Formula & Space group & Case & Theory & Remark & Result & experimental value \\
\hline
Sr2AuAs & R3m & - & MACE-MPA-0 (machine-learned potential) & - & formation energy -0.9 eV/atom & - \\
InGaB2N4 & No. 121 & uniaxial strain ε = -1.6% along [001] & TASK & - & calculated band gap 3.0 eV & - \\
Fr2NaTlF6 & No. 225 & - & LDA+SOC & - & bulk modulus 47 GPa & - \\
Ta7Pt & I4/mmm & - & rSCAN & - & density of states within about 0.2 eV of the Fermi level 0.676 states/eV per atom & - \\
V5FeRu2 & No. 65 & - & PET-OMat-S (machine-learned potential) & - & volume 13 Å³/atom & - \\
CsRbNa2SeTe & No. 99 & - & DFT-PBEsol & - & highest zone-centre vibration of the computed cell 199.6 cm⁻¹; energy of mixing from Rb2Na2SeTe and Cs2Na2SeTe in the P4mm structure 0.218 meV/atom & - \\
Sr2YAuO6 & No. 225 & - & DFT-r2SCAN & - & volume 14 Å³/atom & - \\
Ti2VC2Si & P3m1 & - & DFT-r2SCAN & - & formation energy -0.8 eV/atom & - \\
Be2Ge2PBi3 & No. 5 & - & DFT-PBEsol & - & volume 25 Å³/atom & - \\
chalcopyrite MgGeP2 & - & -1% biaxial strain parallel to (100) & DFT-PBEsol & - & energy relative to the unstrained cell 1.312 meV/atom; mean in-plane stress, positive in tension -0.968 GPa & - \\
Si2CN4 & No. 41 & uniaxial strain ε = +2.4% along [100] & DFT-HSE06 & - & lattice constant a 5.617 Å; lattice constant b 13.80 Å; lattice constant c 4.848 Å; density 2.196 g/cm³; mean distance to the nearest neighbour 1.489 Å; shortest distance from N to its first shell of neighbours 1.198 Å & Si2CN4 (Aea2): a = 5.44, b = 13.58, c = 4.81 Å (powder, diffraction, on the paper's own axes) \\
RuPd2NiGe2 & No. 115 & - & DFT-r2SCAN & without LO-TO splitting & highest zone-center phonon frequency 281 cm-1 & - \\
MnCo & Pm-3m & - & r2SCAN+SOC & - & density of states within about 0.2 eV of the Fermi level 0.768 states/eV per atom; largest spin moment on one atom 3.100 μB; largest orbital moment on one atom, in size 0.022 μB & - \\
W4TiC5 & Amm2 & - & DFT-PBEsol & - & volume 10 Å³/atom & - \\
Nb2Ni & No. 140 & - & DFT-HSE06 & - & elastic Debye temperature 352.2 K & - \\
YNbGa & No. 129 & at the lattice parameters of YNbSi & DFT-PBEsol & doubtful & Drude plasma energy (along c) 2.376 eV; resistivity times mean free path, ρλ (along c) 30.67 10⁻¹⁶ Ω m² & - \\